Simulation summary

[SevenNet-0 (machine-learned potential)] Ta3Nb4 in R3m (remark: without LO-TO splitting): highest-frequency Γ mode without LO–TO splitting = 139 1/cm
[DFT-PBEsol] Tl2NbO3F in I4mm, -1.5% strain applied along the [100] axis: strain-induced change in total energy = 1.841 meV per atom, σ_uniaxial (tensile > 0) = -2.188 GPa
[WC] AgPtIn3 in P2/m (remark: doubtful: it includes the strain energy of another functional's geometry): ΔHf = -0.2 eV/atom
[OFR2] LuTe in P-6m2: mean atomic volume = 27 Å^3/atom; vs experiment: LuTe (Fm-3m): volume 26.48 Å³/atom (diffraction)